Simulation summary

Task: estimate the evGW0 result for ZnIn2SnP4 (zinc indium tin phosphide) (space group I-4).
Answer: calculated Eg 1.59 eV

Task: estimate the HSE result for o-zirconium(IV) nitride.
Answer: calculated Eg 1.97 eV
Experimentally, it has a band gap of 1.8 eV (optical absorption).

Task: estimate the QSGW result for Zn2GeSiAs4 (space group I-4).
Answer: calculated Eg 1.75 eV

Task: estimate the r²SCAN result for MnP-type vanadium monosulfide (no spin).
Answer: calculated Eg 0.00 eV